Simulation summary

compound; space group; case; experiment; method; computed band gap [eV]
PbHgMo₂S₄; P3̄m1, No. 164; -; -; r2SCAN; 0.0
KVWO₆; Cc, No. 9; -; -; r2SCAN; 2.8
BaMo2As2; Amm2; -; -; r2SCAN+rVV10; 0.0
francium hydride; Pm3̄m, No. 221; -; -; HSE06; 3.3
olivine-type sodium tetrachlorozincate; -; -; -; HSE06; 6.2
delafossite LuAgO₂; -; -; -; HSE06; 3.5
CsTaB₂O₆; Pmn2₁, No. 31; -; -; HSE06; 5.0
2H delafossite silver aluminum oxide; -; -; AgAlO2 (β, cristobalite type): band gap = 2.83 eV; r2SCAN; 1.9
Cs3PdH3; P4/mmm; -; -; r2SCAN; 1.5
NaAsS₂; C2/c, No. 15; start: r²SCAN; NaAsS2 (P21/c): band gap = 2.23 eV; GW (G0W0 from r2SCAN); 2.5
AgCu₂NbSe₄; P4̄2m, No. 111; -; -; r2SCAN; 1.4
InTeCl; Pnnm; -; -; HSE06; 2.5
LaAlN₂; P4/nmm, No. 129; -; -; HSE06; 0.8
Na₃VOS₃; R3m, No. 160; -; -; HSE06; 2.0
SrSnS₃; Pnma, No. 62; -; -; HSE06; 1.6
P4S5; P21/m; -; -; DD-r2SCANH; 3.6
La2YPd2; P4/mbm; -; -; r2SCAN; 0.0
BiOAt; P4/nmm, No. 129; -; -; HSE06; 1.5
NbBe; Cmcm, No. 63; -; -; r2SCAN; 0.0
LuCu₂Se₂I; R3̄m, No. 166; -; -; HSE06; 2.1
LaGeBO5; P31; -; -; HSE06; 6.1
TlPd₃O₄; Fm3̄m, No. 225; -; -; HSE06; 2.6
CuZn₂InSe₄; I4̄, No. 82; -; -; HSE06; 1.4
NaTl₂AlF₆; Fm3̄m, No. 225; -; -; DD-r2SCANH with spin-orbit coupling; 7.0